Simulation summary

Ni₃TeO₆ (P1, no. 1) by r2SCAN+U (remark: the magnetic order is undecided) → highest magnetic moment on any atom 1.71 μB, Js 0.11 T, energy by which FM order is favored over the best competing order -6 meV per magnetic atom [lab value: Ni3TeO6 (R3): ordered moment = 1.93 μB (for Ni, taken as equal on the three Ni sites, at 1.5 K, by neutron diffraction, on a powder)]
Gd₂ZnTiO₆ (P2₁/c, no. 14) by r2SCAN meta-GGA → highest magnetic moment on any atom 6.85 μB, Js 0.00 T, energy by which FM order is favored over the best competing order -2 meV per magnetic atom
LiOsMoO6 (R3) by r2SCAN meta-GGA → highest magnetic moment on any atom 0.89 μB, Js 0.00 T, absolute value of the spin polarization at EF 0.0 %, energy by which FM order is favored over the best competing order -140 meV per magnetic atom
CaMn₄Sn₂ (P4₂/mnm, no. 136) by r2SCAN meta-GGA → highest magnetic moment on any atom 3.93 μB, Js 0.00 T, absolute value of the spin polarization at EF 0.0 %, energy by which FM order is favored over the best competing order -104 meV per magnetic atom
Li2Mn3B2O7 (Cc) by r2SCAN meta-GGA → highest magnetic moment on any atom 3.93 μB, Js 0.00 T, energy by which FM order is favored over the best competing order -159 meV per magnetic atom
ZnMnO₂ (P-4m2, no. 115) by r2SCAN+U → highest magnetic moment on any atom 4.00 μB, Js 0.00 T, energy by which FM order is favored over the best competing order -107.4 meV per magnetic atom
K2ReI6 (Fm-3m) by r2SCAN+rVV10 → highest magnetic moment on any atom 2.10 μB, Js 0.00 T, energy by which FM order is favored over the best competing order -25.1 meV per magnetic atom
CoMoCl₅ (C222₁, no. 20) by r2SCAN+U+rVV10 → highest magnetic moment on any atom 2.62 μB, Js 0.00 T